## C12H10Cl2ZnN2O4 in P-1
r2SCAN+D3(BJ) results
volume per atom: 10 A^3/atom

## CuInNiSn2 in P3m1
MACE-MPA-0 (machine-learned potential) results
volume per atom: 20 A^3/atom

## elemental selenium (Se) in #20, +1% uniaxial strain along [100]
r2SCAN+D3(BJ) results
remark: doubtful: it relaxed to a cell whose proportions differ from the given one's by over 8%
volume per atom: 29 A^3/atom
measured: unstrained Se (P21/c): volume = 30.13 Å³/atom (diffraction)

## ordered Mg$_{0.5}$Cd$_{0.5}$S in #156
r²SCAN results
volume per atom: 24 A^3/atom

## alpha-alane (aluminum trihydride), at 10 GPa
MACE-MPA-0 (machine-learned potential) results
volume per atom: 7 A^3/atom
measured: AlH3 (Pnnm) at ambient pressure: volume = 9.52 Å³/atom (293 K, diffraction)

## Pt$_{3}$Co in #129
r²SCAN results
remark: doubtful
volume per atom: 14 A^3/atom
measured: Pt3Co (Pm-3m): volume = 14.06 Å³/atom (diffraction)

## Pt$_{2}$NiCo$_{21}$ in #71, at 1.5 GPa
EAM (force field) results
volume per atom: 11 A^3/atom

## fluorite-type In$_{2}$Au, -1.5% biaxial strain in the (110) plane
LDA results
volume per atom: 22 A^3/atom
measured: unstrained In2Au (Fm-3m): volume = 22.91 Å³/atom (diffraction)

## WNbCr$_{2}$N$_{4}$ in #156, -0.8% biaxial strain in the (0001) plane
GGA-PBEsol results
volume per atom: 11 A^3/atom

## K2PtCl6-type rubidium hexachlorotellurate(IV)
GGA-PBEsol results
volume per atom: 29 A^3/atom
measured: volume = 29.77 Å³/atom (diffraction)

## Dy2CuO4 in I4/mmm
SevenNet-l3i5 (machine-learned potential) results
volume per atom: 13 A^3/atom

## Al$_{2}$Cr$_{5}$CN$_{2}$ in #166, spins alternating (11-20) planes
GGA-PBEsol results
volume per atom: 10 A^3/atom